Crystal & Symmetry & Case & Theory & Remark & Result & lab value \\
\hline
cubic TbRh₂Zn & Fm3̄m & - & DFT-PBE & - & B0 128 GPa & - \\
monoclinic Na₄NiPtP₄ & C2/m & - & DFT-HSE06 & - & calculated minimum direct energy gap 0.78 eV & - \\
orthorhombic LaNi₂Al₅ & Immm & - & DFT-r2SCAN & - & magnetic moment 0.00 μB/atom & - \\
trigonal Hf₂CS₂ & P3̄m1 & - & r2SCAN+rVV10 & - & ΔHf -1.43 eV/atom & - \\
rhombohedral PdGeI₆ & R3 & - & DFT-HSE06 & - & calculated minimum direct energy gap 0.83 eV & - \\
Ba5La3As6 & R3 & - & DFT-r2SCAN & - & highest magnetic moment on any atom 0.05 μB; saturation magnetization 0.01 T; magnitude of the spin polarisation of the Fermi-level density of states 21 %; energy advantage of parallel spin alignment over the best alternative arrangement 1 meV per magnetic atom & - \\
tetragonal NiICl & I4/m & - & constrained RPA (on PBEsol's bands without spin) & - & U_cRPA (frontier d bands) 1.7 eV; JH (cRPA, frontier d bands) 0.29 eV; frontier d-band interaction-to-bandwidth ratio U/W (cRPA) 1.44; energy needed to transfer an electron from one ion to another, normalized by its orbitals' broadening from hopping 1.57 & - \\
Ruddlesden–Popper Cs₂PbI₄ & - & - & r2SCAN+rVV10 & - & magnetic moment 0.00 μB/atom & - \\
CuBeS2 & I-42d & - & r2SCAN+rVV10 & the magnetic order is undecided & highest magnetic moment on any atom 0.18 μB; saturation magnetization 0.07 T; magnitude of the spin polarisation of the Fermi-level density of states 6 %; energy advantage of parallel spin alignment over the best alternative arrangement 3 meV per magnetic atom & - \\
tetragonal Mn₂GeSe₄ & P4̄2m & - & DFT-r2SCAN & - & degree of spin polarisation of a current flowing in the best direction 0.0 %; largest altermagnetic band splitting 0.00 eV; mean altermagnetic band splitting 0.000 eV; energy of the lowest non-altermagnetic order relative to the lowest altermagnetic order -5.2 meV per magnetic atom & - \\
Nb3Ni20B6 & Fm-3m & - & DFT-r2SCAN & - & magnetic moment 0.00 μB/atom & - \\
cubic boron phosphate & I4̄3d & - & DFT-r2SCAN & - & mean atomic volume 11.1 Å3/atom & BPO4 (P3121): volume = 9.48 Å³/atom (diffraction) \\
orthorhombic K₃Sn₅Cl₃F₁₀ & Cmcm & - & DFT-HSE06 & - & calculated minimum direct energy gap 4.01 eV & - \\
monoclinic LiBiO₂ & Cc & - & r2SCAN+rVV10 & - & mean atomic volume 13.9 Å3/atom & LiBiO2 (Ibam): volume = 14.51 Å³/atom (diffraction) \\
orthorhombic EuCu₂ & Imma & - & DFT-r2SCAN & - & highest magnetic moment on any atom 6.76 μB; saturation magnetization 1.45 T; magnitude of the spin polarisation of the Fermi-level density of states 43 %; energy advantage of parallel spin alignment over the best alternative arrangement 10 meV per magnetic atom & - \\
rhombohedral NbSeCl & R3m & - & vdW-DF-cx & - & mass per unit volume 5.58 g/cm³ & - \\
tetragonal CaCo₂Os₂B₄ & P4̄ & - & DFT-PBE & - & mass per unit volume 9.26 g/cm³; cohesive energy 6.33 eV/atom; D(EF) 0.20 per eV per atom & - \\
hexagonal ZrNiAl & P6̄2m & - & DFT-r2SCAN & - & G 78 GPa; elastic modulus 199 GPa & - \\
triclinic W₃O₂Cl₁₄ & P1̄ & - & r2SCAN+D4 & - & E_latt 153.5 kJ/mol & - \\
CsCrF4 & P-1 & - & r2SCAN+U & - & calculated minimum direct energy gap 3.63 eV & - \\
tetragonal EuBiThO₅ & P4/nmm & - & r2SCAN+rVV10 & - & ΔHf -3.01 eV/atom & - \\
trigonal BaNiTeO₆ & P312 & - & r2SCAN+rVV10 & - & magnetic moment 0.00 μB/atom & - \\
LuCuS2 & Pnma & - & DFT-r2SCAN & - & ΔHf -1.55 eV/atom & - \\
MnFeO3 & Cc & start: r²SCAN & spin-polarised G₀W₀@r2SCAN & - & r²SCAN-based G₀W₀ offset of the lowest unoccupied d level above the conduction band edge 0.00 eV & - \\